According to r2SCAN, the (100) surface of 2H AlCu3 martensite (slab thickness = 4.2 Å) has a work function of 4.68 eV.

At the r2SCAN level, a neutral vacancy on the Pd sublattice in L12 Au3Pd in Pm-3m (32-site supercell) shows a density of states within about 0.4 eV of the Fermi level of 0.339 states/eV per atom.

According to PET-MAD-S 1.6 (machine-learned potential), the (010) surface of C54-TiSi2 (slab thickness = 8.2 Å) has a surface energy of 2.04 J/m2.

At the PBEsol level, a neutral vacancy on the Si sublattice (site 1 of 3) in SnSiC2 in P3m1 (36-site supercell) (remark: doubtful: the moment doesn't fit the electron count, so bands are partly filled on this k-mesh) shows a net spin moment of the cell of 0.766 μB and a largest spin moment on one atom of 0.065 μB.

At the PW91 level, the (010) surface of CuAg2Co in C2/m (slab thickness = 6.7 Å) shows a work function of 4.13 eV.

According to HSE06@PBE, the (110) surface of CsCl-type CsI in Pm-3m (13.2 Å film) has an electron affinity of 1.38 eV. In the lab, CsI (Pm-3m) shows an electron affinity of 0.1 eV.

According to PBEsol, F substituting for O (site 5 of 6) in HfTi3O8 in Amm2 (12.5% F) has a lattice constant a of 3.687 Å, a lattice constant b of 6.403 Å, a lattice constant c of 10.90 Å, a mean distance from the doped site to its 2 nearest neighbours of 1.967 Å and a change in volume per atom of -3.200 %.

According to PBEsol, the (001) surface of orthorhombic BaH2 (slab thickness = 15.5 Å) has an ionization potential of 3.66 eV.

At the PBE level, the (010) surface of WVTiN3 in Amm2 (slab thickness = 5.7 Å) shows a mean distance to the nearest neighbour of 2.023 Å, a distance between the film's outermost nuclei of 4.320 Å and a shortest distance between two atoms of 1.935 Å.

At the PBE level, the (010) surface of Al2GaP2As in Imm2 (slab thickness = 17.8 Å) shows an ionization potential of 5.31 eV.

At the HSE06@PBE level, Mo2S3Se in C2/m shows a calculated band gap of 1.17 eV. In the lab, Mo2S3Se (alloy, P63/mmc) shows an optical gap of 1.79 eV (1 layer, photoluminescence).

At the WC level, a neutral vacancy on the Se sublattice (site 2 of 3) in a sheet of Sb2Se3 (30-site supercell) shows an electron affinity of 4.45 eV.